Formula; Symmetry; Case; measured; Method; Average volume per atom [Å³ per atom]
magnesium silicide; Fm-3m; -; volume = 21.22 Å³/atom (diffraction); PET-OMAD-S (machine-learned potential); 21
RbTlO2; R-3m; -; -; LDA; 16
AlB2-type TiB2; P6/mmm; -4.5% biaxial strain in the (0001) plane; unstrained TiB2 (P6/mmm): volume = 8.55 Å³/atom (diffraction); r²SCAN; 8
NiRhAl2; P4/mmm; -; -; PBEsol; 12
ScInN2; P4/mmm; -; -; r²SCAN; 12
A15 V3Sn; Pm-3n; -; volume = 15.44 Å³/atom (diffraction); PBEsol; 15
fluorite-type PtGa2; Fm-3m; +1% biaxial strain in the (110) plane; unstrained PtGa2 (Fm-3m): volume = 17.21 Å³/atom (diffraction); PET-OMAD-S (machine-learned potential); 17
ferroelectric LiNbO3; R3c; at 8 GPa; LiNbO3 (R3c) at ambient pressure: volume = 10.61 Å³/atom (293 K, diffraction); PET-OMAD-S (machine-learned potential); 10
AlBPSb; P3m1; -; -; PBEsol; 19
MoSi2-type Hf2Cu; -; -; volume = 18.64 Å³/atom (diffraction); r²SCAN; 19
VTiSi4; F222; -; -; optB88-vdW; 14
GeSiC2; R3m; -; -; SCAN; 12
niccolite (nickel arsenide); -; +2% biaxial strain in the (11-20) plane; unstrained NiAs (P63/mmc): volume = 14.07 Å³/atom (diffraction); LDA; 14
anti-CdI2-type tantalum hemicarbide; -; -; volume = 13.77 Å³/atom (293 K, diffraction); PBE; 14
L12 Ni3Ge; -; +2.4% uniaxial strain along [111]; -; PBEsol; 11
pyrite iron disulfide; Pa-3; at 20 GPa; FeS2 (Pa-3) at ambient pressure: volume = 13.24 Å³/atom (diffraction); PBE; 12